Calculated properties

Q: What does PBEsol give for the (0001) surface plane of Co3Si (No. 194) (7.9 Å film)?
A: The net magnetic moment is 0.88 μB/atom.

Q: What does LDA give for the (11-20) surface plane of CoScTeSe (No. 156) (5.5 Å film)?
A: The density of states within about 0.2 eV of the Fermi level is 0.952 states/eV per atom.

Q: What does AM05 give for Zn substituting for Al in Al2Cu (P-3m1) (5.56% Zn)?
A: The density of states within about 0.4 eV of the Fermi level is 0.280 states/eV per atom.

Q: What does HSE06@PBE give for Ga2SiO5 (No. 62)?
A: The computed widest gap near the Fermi level is 4.943 eV and the computed gap between filled and empty levels is 4.943 eV.

Task: estimate the r2SCAN result for rock-salt zinc oxide.
Answer: volume 9.8 Å³/atom
Experimentally, ZnO (P63mc) has a volume of 11.80 Å³/atom (diffraction).

Q: What does HSE06@PBE give for a sheet of BiSb3S3Te3?
A: The computed widest gap near the Fermi level is 1.137 eV and the computed gap between filled and empty levels is 1.137 eV.

Task: estimate the PBEsol result for the (10-10) surface plane of NbTiC2 (No. 166) (3.6 Å film).
Answer: work function 3.57 eV

Q: What does HSEsol give for a neutral Sb vacancy in a sheet of Sb2SeTe2 (35-atom cell) (remark: doubtful)?
A: The net spin moment of the cell is 3 μB.